Computed values

| crystal | symmetry | case | theory | remark | calculated band gap [eV] | expt. |
|---|---|---|---|---|---|---|
| Ba$_2$ZnTeO$_6$ | Fm-3m | - | HSE06@PBE | - | 2.53 | Ba2ZnTeO6 (12-layer polytype, R-3m): band gap 3.52 eV (powder, UV-visible absorption) |
| Cs$_3$RbBr$_2$I$_2$ | R-3m | - | DFT (PBE) | - | 3.98 | - |
| Be$_2$BiI | P3m1 | (11-20) face, slab thickness = 6.2 Å | HSE06+D3(BJ) | doubtful: the cells may differ in a second way, such as a distortion that only some of them made, so their differences needn't come from the stated change | 0.58 | - |
| 4H-lead iodide | - | sheet, 1-layer slab | DFT-LDA | - | 2.50 | PbI2 (P63mc): optical gap 2.58 eV (nanostructure, 3 layers, 3 nm, 4 K, exciton photoluminescence peak wavelength) |